First-principles data

Within PBE, orthorhombic SrCaPd (Pnma) is found to have an elastic bulk modulus of 33 GPa, a shear modulus μ of 13 GPa and a Young's modulus of elasticity of 35 GPa.

rocksalt tantalum monocarbide (Fm-3m) was studied in r²SCAN, where its elastic bulk modulus equals 341 GPa, its shear modulus μ equals 232 GPa and its Young's modulus of elasticity equals 567 GPa. Experiment gives TaC (Fm-3m) a bulk modulus of 330 GPa, a shear modulus of 216 GPa (room-temperature experiment of Brown et al. 1966) and a Young's modulus of 560 GPa.